Calculated properties

tetragonal WMoN (No. 109), +2% strain along [110], no Poisson relaxation / LAK / density of electronic states g(E) within roughly 0.2 eV on either side of the Fermi level 0.565 states/eV per atom
trigonal HgZn<sub>2</sub>SeTe<sub>2</sub> (No. 156), pressurized to 2 GPa / PBEsol / V/N 27 Å³ per atom
rhombohedral sodium hexafluorophosphate (NaPF<sub>6</sub>) (No. 148) / LDA / electron effective mass m* 0.63 m0
monoclinic Ag<sub>2</sub>SnV<sub>3</sub>O<sub>8</sub> (No. 9) / r2SCAN / computed gap between occupied and unoccupied bands at the sampled k-points (may overestimate the band gap, reported as 0 below 0.1 eV) 0.47 eV
tetragonal YIn<sub>2</sub>BN<sub>4</sub> (No. 139) / MACE-MPA-0 (machine-learned potential) / E<sub>form</sub> 0.0 eV atom⁻¹
monoclinic zirconium oxide / PBE / E<sub>form</sub> -3.6 eV atom⁻¹; vs experiment: formation enthalpy -1100.6 kJ/mol (baddeleyite)
1T-chromium disulfide / rev-vdW-DF2 / lattice parameter a 3.310 Å / length of lattice vector c 5.297 Å / density ρ 3.838 g cm⁻³ / mean nearest-neighbour (NN) spacing 2.339 Å / shortest center-to-vertex distance in the S coordination polyhedron 2.339 Å / d<sub>max</sub> from S to its first coordination shell 2.339 Å
NaCl-type rubidium bromide, [001] axis strained uniaxially by -3% / PBE+D3(BJ) / V/N 39 Å³ per atom; vs experiment: unstrained RbBr (Fm-3m): volume 40.65 Å³/atom (diffraction)
Ge5SiN8 (R-3m), -3% biaxial strain in the (0001) plane / PBE / lattice parameter a 5.642 Å / length of lattice vector c 14.36 Å / density ρ 6.335 g cm⁻³ / mean nearest-neighbour (NN) spacing 1.889 Å / shortest center-to-vertex distance in the N coordination polyhedron 1.867 Å / d<sub>max</sub> from N to its first coordination shell 1.984 Å
tetragonal strontium dicarbide (No. 139), [001] axis strained uniaxially by +3% / PBEsol / strain-induced change in total energy 8.222 meV per atom / axial stress under uniaxial loading (tensile positive) 4.629 GPa
hexagonal NbWS<sub>2</sub>Se<sub>2</sub> (No. 187) / PBE+D3(BJ) / V/N 19 Å³ per atom
MoSe2, sheet, +0.5% uniaxial strain in its plane, at right angles to a shortest lattice vector / PBEsol / mean nearest-neighbour (NN) spacing 2.515 Å / distance between the outermost atomic planes 3.324 Å / shortest center-to-vertex distance in the Mo coordination polyhedron 2.515 Å / d<sub>max</sub> from Mo to its first coordination shell 2.519 Å / in-plane lateral strain -0.104 %
rutile vanadium dioxide (No. 136) / r2SCAN / V/N 10 Å³ per atom; vs experiment: volume 9.77 Å³/atom (diffraction)
Pt3SeS5 (P3m1), +1.5% biaxial strain in the (0001) plane / rev-vdW-DF2 (remark: doubtful) / density of electronic states g(E) within roughly 0.2 eV on either side of the Fermi level 0.087 states/eV per atom
A-type yttrium(III) oxide, (11-20) in-plane biaxial strain of +3% / PBEsol / ε<sub>s</sub> 23; vs experiment: unstrained Y2O3 (Ia-3): static permittivity 15 (approximate value)
MgCoO2 (Pmn21) / HSE06 (remark: not the ground state) / computed VBM–CBM gap 2.6 eV
rhombohedral YInGa<sub>2</sub>O<sub>6</sub> (No. 146) / HSE03 / computed VBM–CBM gap 3.5 eV
TiVSi (R3m), at 6 GPa / rev-vdW-DF2 / density of electronic states g(E) within roughly 0.4 eV on either side of the Fermi level 0.917 states/eV per atom
cubic aluminum nitride (AlN) (No. 225) / PBE+D3 / bulk elastic modulus 262 GPa; vs experiment: bulk modulus 221 GPa (rock-salt, high-pressure phase, zero-pressure value, energy-dispersive XRD)
trigonal Al<sub>3</sub>B<sub>5</sub>N<sub>6</sub>P<sub>2</sub> (No. 156) / r2SCAN+rVV10 / hole effective mass (harmonic mean over directions) 0.120 m0
monoclinic Nb<sub>2</sub>W<sub>5</sub> (No. 12), [100] axis strained uniaxially by -1% / PBE / density of electronic states g(E) within roughly 0.2 eV on either side of the Fermi level 0.420 states/eV per atom
cubic perovskite lead metagermanate / vdW-DF-cx / computed VBM–CBM gap 0.0 eV; vs experiment: PbGeO3 (phase not stated): optical gap 3.94 eV (powder, nanostructure, flower-like microstructures of nanorods 100-300 nm wide, optical absorption edge)
monoclinic B<sub>2</sub>NP (No. 12) / rev-vdW-DF2 / hole effective mass (harmonic mean over directions) 0.524 m0
rhombohedral AuAg<sub>5</sub>Cl<sub>6</sub> (No. 146) / GFN1-xTB (tight binding) / bulk elastic modulus 42 GPa